Crystal; Space group; Case; experiment; Functional; Remark; Result
Cs₅P₅Se₁₂; P4̄; -; volume = 33.46 Å³/atom (292 K, diffraction); vdW-DF3-opt2; -; V/N 32.3 A^3/atom
Ag8SnSe6; Pmn21; on the r2SCAN structure; band gap = 0.83 eV (optical absorption edge); GLLB-SC; it relaxed far from the starting structure; calculated direct band gap 0.48 eV
Mn2ZnAs2; P-3m1; -; -; optB88-vdW; -; formation energy 0.01 eV/atom
marcasite-type RuSb2; Pnnm; -; a = 5.951, b = 6.674, c = 3.179 Å (X-ray diffraction, on the paper's own axes); vdW-DF-cx; -; "a-axis lattice constant 5.971 Å; b lattice parameter 6.684 Å; c lattice constant 3.185 Å"
BiCsGeS₄; P2₁/c; cell and ions relaxed in r2SCAN+rVV10; BiCsGeS4 (monoclinic): band gap = 2.28 eV; CAM-B3LYP; -; calculated VBM–CBM gap 5.13 eV
NiPr; Cmcm; -; formation enthalpy = -56.2 kJ/mol (by direct synthesis calorimetry); BLYP; -; formation energy -0.41 eV/atom
In₅CoCe; P4/mmm; -; -; r2SCAN+D3; -; "aggregate shear modulus 43.7 GPa; Young's modulus (isotropic average) 108 GPa; isotropic Poisson ratio ν 0.241; elastic constant C11 127 GPa; elastic constant C12 28.8 GPa; elastic constant C13 45.4 GPa"
cubic magnesium stannide; -; -; a = 6.76 Å (cF12); HSEsol; -; a-axis lattice constant 6.720 Å
daubréelite (iron chromium sulfide); -; -; saturation moment per atom = 0.214 μB (spinel); LAK; in its own antiferromagnetic order; net magnetization 0.00 μB per atom
CrCl₂ (chromium(II) chloride); Pnnm; -; cohesive energy = 3.58 eV per atom (heats of formation); r2SCAN meta-GGA; -; cohesive energy (Ec) 3.41 eV/atom
hafnium tin carbide MAX phase; P6₃/mmc; -; -; r2SCAN+D4; -; formation energy -0.85 eV/atom
CrSc₃O₆; R3̄; -; -; LAK; -; net magnetization 0.30 μB per atom
B1 gadolinium nitride; -; -; GdN (Fm-3m): ordered moment = 7 μB (film, 79.4 nm, for Gd, SQUID saturation magnetisation); DFT (PBEsol); -; Gd spin moment 6.85 Bohr magnetons
Na3As-type sodium antimonide; -; cell and ions relaxed in r2SCAN+rVV10; band gap = 1.1 eV (hexagonal, Na3As type, n-type); G₀W₀@PBE; -; calculated VBM–CBM gap 1.17 eV
galenobismutite (Bi₂PbS₄); -; -; a = 11.79, b = 14.59, c = 4.1 Å (orthorhombic galenobismutite, Pnam, Pnam setting, X-ray diffraction, on the paper's own axes); HSEsol; -; "a-axis lattice constant 11.727 Å; b lattice parameter 4.030 Å; c lattice constant 14.453 Å"
cubic scandia; Ia3̄; -; shear modulus = 90 GPa (cubic, 293 K), Young's modulus = 229 GPa (powder, sonic resonance), Poisson's ratio = 0.288 (polycrystal, 99.8% dense, ultrasonic pulse-echo); r2SCAN0; -; "aggregate shear modulus 93.3 GPa; Young's modulus (isotropic average) 241 GPa; isotropic Poisson ratio ν 0.291; elastic constant C11 305 GPa; elastic constant C12 136 GPa; elastic constant C13 136 GPa"